Computed values

r²SCAN run on AgRb3O in Pm-3m, cubic finished: bulk modulus = 16 GPa
r2SCAN+rVV10 run on SmBiMoO5 in P-1 finished: energy of formation = -2.43 eV/atom
HSE06 run on Al2TeO6 in P42/mnm finished: volume = 9.6 Å³/atom
r²SCAN run on Ag4Ca3Si3 in Amm2, orthorhombic finished: energy of formation = -0.38 eV/atom
r²SCAN run on In2Na3 in P4_132, cubic finished: net moment = 0.00 μB/atom
the RPA on the bulk modulus (on r2SCAN's orbitals) run on CdTh5Te4 in P4/mmm finished: bulk modulus by the RPA = 88 GPa
a photovoltaic cell's simulation (drift-diffusion, with HSE06's gap and AMSET on r2SCAN's bands) run on Ba4Sb2Te in I-42d, tetragonal, light: 638, lifetime: 1, gap: HSE06, bands: semilocal finished: cell efficiency under the laser at 638 nm = 43.0 %, open-circuit voltage under the laser at 638 nm = 1.02 V, short-circuit current per watt under the laser at 638 nm = 512 mA/W, fill factor under the laser at 638 nm = 83 %
r2SCAN+rVV10 run on TiY2S5 in Pnma, orthorhombic, spin-paired calculation finished: density = 4.19 g/cm³, cohesive energy = 5.69 eV/atom
r²SCAN run on In2Ag5La in Pnma, orthorhombic finished: energy of formation = -0.20 eV/atom
r2SCAN+rVV10 run on In2S3 in P3m1, no spin finished: volume = 24.3 Å³/atom; vs experiment: In2S3 (R-3c): volume 21.83 Å³/atom (diffraction)
r2SCAN+rVV10 run on VPdCuP2 in P-4m2 finished: theoretical band gap = 0.00 eV
r²SCAN run on Pd5CaC3 in P-1, triclinic finished: density = 8.10 g/cm³, energy above competing phases = 61 meV/atom, cohesive energy = 5.24 eV/atom, states at Fermi level = 0.58 per eV per atom
GGA-PBEsol run on FeNb2 in I4/mmm, tetragonal, (105) surface plane finished: work function = 4.26 eV
r²SCAN run on Al2CaS4 in P2/c, monoclinic finished: volume = 20.3 Å³/atom
the RPA on the bulk modulus (on r2SCAN's orbitals) run on B6P in R-3m, rhombohedral finished: bulk modulus by the RPA = 207 GPa; vs experiment: bulk modulus 192 GPa (rhombohedral, alpha-boron related, powder, 300 K, synchrotron X-ray diffraction in diamond anvil cell)
r2SCAN+U run on Fe2SrO5 in C2/m, monoclinic finished: density = 4.96 g/cm³, energy above competing phases = 105 meV/atom, states at Fermi level = 0.06 per eV per atom